We ran TPSS on fcc Y (space group Fm-3m, cubic) and found that its volume per atom is 31.8 Å^3/atom. When Y (P63/mmc) is measured, the volume is 33.79 Å³/atom (diffraction). When In2GaAlSe6 (space group R3, rhombohedral) is calculated with PET-OMAD-S (machine-learned potential), the volume per atom is 23.1 Å^3/atom. When B19 TiPt (space group Pmma, orthorhombic) is calculated with EAM (force field), the volume per atom is 16.2 Å^3/atom. Measurements on TiPt (Pm-3m) find a volume of 16.26 Å³/atom (diffraction). We ran MACE-MPA-0 (machine-learned potential) on In2Ga2AsSb3 (space group Amm2, orthorhombic) and found that its volume per atom is 31.4 Å^3/atom. We ran PBEsol on rock-salt PbS and found that its volume per atom is 25.7 Å^3/atom. In experiments on it, the volume is 25.98 Å³/atom (200 K, diffraction). We ran PET-OMat-S (machine-learned potential) on NaCl and found that its volume per atom is 23.1 Å^3/atom. As measured, it has a volume of 22.43 Å³/atom (298 K, diffraction). We ran r2SCAN on TiNiGeSi (space group Pmn2_1, orthorhombic) and found that its volume per atom is 13.6 Å^3/atom. When YTaSe6 (space group Pm, monoclinic) is calculated with PBE+D3(BJ), the volume per atom is 22.8 Å^3/atom.